DFT results

[r²SCAN, for the best-conducting or the mean polarisation] hexagonal Mg2PtGa in P63/mmc: lowest plasmon energy (best-conducting or mean polarization) = 14.72 eV
[phonons alone in PBEsol, at 300 K] trigonal Y2Zn3Si in P3m1: electron λ_mfp(300 K) = 6.3 nm
[DFT-r2SCAN] orthorhombic CsNaLi3Cl5 in Pmc21: net magnetization = 0.00 μ_B/atom
[HSE06, on the structure from r²SCAN, of the electrons alone, at long wavelengths] MgNb2O6 in P-3: n_HSE06 = 2.050, Δn (HSE06) = 0.397
[DFT-HSE06] trigonal HfSn2S6 in P-31m: calculated minimum direct band gap = 1.75 eV
[r²SCAN+rVV10] Al3AsSe3 in Amm2: net magnetization = 0.00 μ_B/atom
[DFT-r2SCAN] orthorhombic Sc3RhC4 in Immm: V/N = 11.6 Å3/atom; vs expt.: Sc3RhC4 (C2/m): volume = 11.55 Å³/atom (diffraction)
[r²SCAN with independent particles and r²SCAN's gap, where absorption reaches 1 per μm] defect chalcopyrite CdGa2S4: photon energy at which the absorption coefficient reaches 1 μm⁻¹ = 2.76 eV
[DFT-r2SCAN] half-Heusler YAuSn in F-43m: net magnetization = 0.00 μ_B/atom
[DFT-r2SCAN] tetragonal K2Au in I4/mmm: phonon-limited electrical resistivity at 300 K in the lowest-resistivity direction = 36.21 uOhm cm, ratio of the largest to the smallest principal resistivity = 2.37, phonon-limited resistivity at 77 K from the Ziman formula (r2SCAN) = 10.98 uOhm cm, r2SCAN phonon-limited TCR at 300 K = 0.34 % per K, τ_Drude (300 K, r2SCAN) = 13.3 fs, ħω_p (r²SCAN) = 2.86 eV
[DFT-r2SCAN] rhombohedral BiIrTe in R3: CBM effective mass = 0.80 m_e
[phonons at Γ and the response to a field (r²SCAN+rVV10)] BaMgBiCl in P4/nmm, temperature: 300, bands: hse06, carriers: electrons, doping: 19: static dielectric constant used in AMSET = 14.0, effective polar phonon frequency in energy units = 19 meV
[DFT-HSE06] monoclinic Cs2PaF7 in C2/c: calculated energy gap = 6.28 eV
[r²SCAN+rVV10] rhombohedral Zr3P2Te2 in R-3m: mass per unit volume = 5.99 g/cc, formation energy with respect to competing phases = 16 meV/atom, crystal binding energy relative to isolated atoms = 5.65 eV/atom, total density of states (TDOS) at E_F = 0.36 per eV per atom
[DFT-r2SCAN] tetragonal Na2PdSn2 in I41/amd: net magnetization = 0.00 μ_B/atom
[r²SCAN+rVV10] monoclinic TeO2 in P21/c: mass per unit volume = 5.49 g/cc, formation energy with respect to competing phases = 41 meV/atom, crystal binding energy relative to isolated atoms = 3.81 eV/atom; vs expt.: TeO2 (P41212): cohesive energy = 241.8 kcal/mol; TeO2 (α (paratellurite), P41212): density = 6 g/cm³ (single crystal)